Crystal & Space group & observed & Functional & Volume [Å³/atom] \\
\hline
1T-PdTe2 & - & volume = 23.90 Å³/atom (113 K, diffraction) & r²SCAN+rVV10 & 24 \\
AlSi2O5F & P-1 & - & r²SCAN+rVV10 & 11 \\
monoclinic K2CaSnO4 & P2/c & - & DFT-HSE06 & 15 \\
monoclinic KUVO6 & P21/c & volume = 15.65 Å³/atom (diffraction) & DFT-r2SCAN & 16 \\